Simulation summary

W3Ge2Si4 in Cm, +2.25% biaxial strain in the (100) plane | optB86b-vdW (remark: doubtful) | DOS within ~0.2 eV of EF 0.141 states/eV per atom
NbN in Fm-3m | r2SCAN | DOS within ~0.2 eV of EF 0.504 states/eV per atom
BaVO₂S in Pmm2 | r2SCAN | DOS within ~0.2 eV of EF 0.240 states/eV per atom | spin polarisation near the Fermi level 98.55 % | max. atomic spin moment ms 1.002 μ_B
hcp Ni in P63/mmc | PBE | DOS within ~0.2 eV of EF 2.079 states/eV per atom | spin polarisation near the Fermi level -83.31 % | G_VRH 77.65 GPa | E_Hill 205.8 GPa | max. atomic spin moment ms 0.623 μ_B | energy relative to the face-centred cubic (fcc) structure 25.74 meV/atom; vs experiment: Ni (Fm-3m): ordered moment = 0.6 μB (for Ni, reduced to saturation at 0 K); Ni (fcc, Fm-3m): shear modulus = 75 GPa, Young's modulus = 210 GPa